Ge2Li2Ni (#141)
functional: r²SCAN
bulk modulus: 77 GPa

BaCuGdTe3 (#63)
functional: r²SCAN
bulk modulus: 38 GPa

NTaZr (#129)
functional: r²SCAN
bulk modulus: 225 GPa

Li2FeF5 (C2/c)
functional: r2SCAN+U
bulk modulus: 58 GPa

Co2Hf3Si3 (#63)
functional: r²SCAN
bulk modulus: 178 GPa

CuTiV (#129)
functional: r²SCAN
bulk modulus: 128 GPa

Lu6O12W (#148)
functional: r²SCAN
bulk modulus: 165 GPa

AlMgO4Sc (#160)
functional: r²SCAN
bulk modulus: 180 GPa
expt.: AlMgO4Sc (rhombohedral YbFe2O4-type layered, R-3m): bulk modulus 143 GPa (300 K, high-pressure synchrotron powder XRD)